First-principles data

Crystal, Space group, System, Method, Result, expt.
BaYNO, P4/mmm, -, GGA-PBEsol, frequency of the lowest Γ-point optical mode (negative values denote imaginary frequencies) -331.4 cm⁻¹, -
InAlBP₃, Cm, -1.2% uniaxial strain along [010], PBEsol+D3, volume 18.3 Å³ per atom, -
ordered Sc₀.₇₅Al₀.₂₅N, Cmmm, -, GGA-PBEsol, bulk elastic modulus 220 GPa, -
perovskite SrFeO₃, -, -, optB88-vdW, density of states within about 0.2 eV of the Fermi energy 0.241 states/eV per atom; degree of spin polarisation around EF -33.39 %; largest local spin magnetic moment μ_spin 2.780 μB, "ordered moment 2.7 μB (cubic perovskite, for Fe, spiral order, near-stoichiometric oxygen)"
ordered Cd₀.₈Mg₀.₂Se₀.₂Te₀.₈, I4̄m2, -, DFT-LDA, calculated minimum vertical band gap 0.831 eV, -
NaBiHf2O6, Imm2, +1% uniaxial strain along [001], GGA-PBEsol, volume 13.1 Å³ per atom, -
ordered BCl₀.₅Br₂.₅, Pm, -, vdW-DF, frequency of the lowest Γ-point optical mode (negative values denote imaginary frequencies) 23.66 cm⁻¹, -
YNiSb, P6₃/mmc, -, TPSS, volume 20.8 Å³ per atom, YNiSb (F-43m): volume 20.96 Å³/atom (diffraction)